{"formula": "CuUPO", "sg": "P4/nmm", "lab value": "a = 3.793 Å", "xc": "PBEsol", "length of lattice vector a [Å]": 3.700, "lattice parameter c [Å]": 8.141, "density ρ [g/cc]": 10.38, "average distance from each atom to its closest neighbor [Å]": 2.317, "separation of the closest pair of atoms [Å]": 2.287}
{"formula": "Y4SbBi3", "sg": "P2/c", "case": "substitutional Se on the Bi site (Se_Bi) (site 3 of 3), 1 in 12", "xc": "r2SCAN", "length of lattice vector a [Å]": 7.670, "lattice constant b [Å]": 8.861, "lattice parameter c [Å]": 7.668, "average bond length at the dopant site (6 nearest neighbors) [Å]": 3.092, "relative change in mean atomic volume [%]": -1.414}
{"formula": "FeCrVSi", "sg": "F-43m", "xc": "PBEsol", "length of lattice vector a [Å]": 5.647, "density ρ [g/cc]": 6.892, "average distance from each atom to its closest neighbor [Å]": 2.445, "separation of the closest pair of atoms [Å]": 2.445}
{"formula": "MoNbTa2Se8", "sg": "P-6m2", "case": "substitutional vanadium on the Nb site, 1 in 4", "xc": "r²SCAN+D3(BJ)", "length of lattice vector a [Å]": 3.410, "lattice parameter c [Å]": 25.91, "average bond length at the dopant site (6 nearest neighbors) [Å]": 2.538, "relative change in mean atomic volume [%]": -0.181}